Co4 Cr1 Ga3 in P4/mmm | r2SCAN (remark: doubtful: the cells may be in different spin or electronic states, so their differences needn't come from the stated change) | density of states within about 0.4 eV of the Fermi level 0.475 states/eV per atom | spin polarisation near the Fermi level 44.34 % | largest spin moment on one atom 1.794 μB
Hf1 O1 Zr1 in Cmmm | LDA | density of states within about 0.4 eV of the Fermi level 0.532 states/eV per atom
quartz (silica) in P3₂21, Mg dopant on a Si site (Mg_{Si}), 1 in 9 | TPSS | net spin moment of the cell 2 μB | largest spin moment on one atom 0.389 μB
In1 Pd1 Ti6 in Pm3̄, neutral Ti-on-Pd antisite defect (Ti_{Pd}), 32-atom cell, from the pure elements | HSE06 (remark: doubtful: it includes the strain energy of another functional's geometry) | formation energy 2.7 eV
Se10 Sn3 Zr2 in C2/m, two-dimensional (2D) nanosheet, 1 layer | rVV10 | cleavage energy 0.4 J/m2
Cd2 Mg3 Te6 Zn1 in P4̄m2, Sb dopant on a Te site (Sb_{Te}) (site 2 of 3), 1 in 24 | DSH (remark: doubtful) | computed widest gap near the Fermi level 1.461 eV | net spin moment of the cell 1 μB | largest spin moment on one atom 0.323 μB
Ge8 S1 Se3 Te4 in Pm, neutral vacancy on the Ge sublattice (V_{Ge}) (site 4 of 8), 32-atom cell, from the pure elements | optB86b-vdW (remark: doubtful: it includes the strain energy of another functional's geometry) | formation energy 0.8 eV
Ir4 Nb3 Zn1 in P4/mmm | HSE12 | density of states within about 0.2 eV of the Fermi level 0.603 states/eV per atom
HfTiBr6 in P-31m, neutral Hf interstitial, 24-atom cell | rVV10 | density of states within about 0.4 eV of the Fermi level 0.535 states/eV per atom | spin polarisation near the Fermi level 48.73 % | net spin moment of the cell 4.982 μB | largest spin moment on one atom 0.957 μB
Al1 Ga3 Li4 Se8 in I4̄m2 | PET-MAD-S 1.6 (machine-learned potential) | volume 23 Å³/atom
Cd1 Hg3 Se5 Zn1 (100) in Imm2, 8.5 Å film | LDA (remark: doubtful: it includes the strain energy of another functional's geometry) | surface energy 0.3 J/m2
NbSe2Br2 in C2/m | MS1 | computed band gap 1.3 eV
Pd6 W1 Zn1 in P4/mmm, neutral vacancy on the W sublattice (V_{W}), 32-atom cell | PBEsol | density of states within about 0.4 eV of the Fermi level 0.695 states/eV per atom
Re1 S5 Se1 Ta2 in Cm, neutral interstitial S (Sᵢ), 36-atom cell | SCAN | density of states within about 0.4 eV of the Fermi level 0.276 states/eV per atom
La4 O12 Ti3 in R3̄, Ag dopant on a Ti site (Ag_{Ti}) (site 2 of 2), 1 in 6 | RS-DDH | computed widest gap near the Fermi level 2.136 eV | computed gap between filled and empty levels 2.136 eV | net spin moment of the cell 1 μB | largest spin moment on one atom 0.631 μB; vs measured: undoped La4 O12 Ti3 (R-3): band gap = 3.95 eV (powder, diffuse reflectance onset)
Mo4 Rh5 Zn1 (101) in P4/mmm, 5.4 Å film | r2SCAN | work function 4.2 eV
HgSe in Pnma, sheet, 1 layer | HSE06+D3 | mean distance to the nearest neighbour 2.562 Å | height between the outermost atoms 2.714 Å | lattice constant a 4.207 Å | lattice constant b 6.182 Å
Al2 In5 P4 Sb3 in Cm, neutral vacancy on the In sublattice (V_{In}) (site 1 of 5), 42-atom cell, from the pure elements | PBEsol | formation energy 1.3 eV
La3Pt4 in R-3 | r2SCAN | lattice constant a 13.94 Å | lattice constant c 5.825 Å; vs measured: a = 13.8, c = 5.83 Å (rhombohedral Pu3Pd4-type, hexagonal setting, powder XRD)
Ir1 O3 Sr2 (100) in Immm, 5.5 Å film | r2SCAN+D3(BJ) | surface energy 1.6 J/m2
Al3 Cu1 Ti2 in P6₃/mmc, neutral Ti-on-Al antisite defect (Ti_{Al}), 36-atom cell | PBEsol | density of states within about 0.4 eV of the Fermi level 0.825 states/eV per atom | spin polarisation near the Fermi level -7.42 % | net spin moment of the cell 4.787 μB | largest spin moment on one atom 0.382 μB
copper germanate (010) in P2₁/c, 13.5 Å film | SevenNet-l3i5 (machine-learned potential) | surface energy 0.8 J/m2
Sn7 Y3 in Cmmm, neutral vacancy on the Sn sublattice (V_{Sn}) (site 2 of 4), 30-atom cell, Y-rich | r2SCAN | formation energy 0.7 eV
S1 Se2 Sr3 (010) in Immm, 12.3 Å film | v2-sregTM | electron affinity 2.2 eV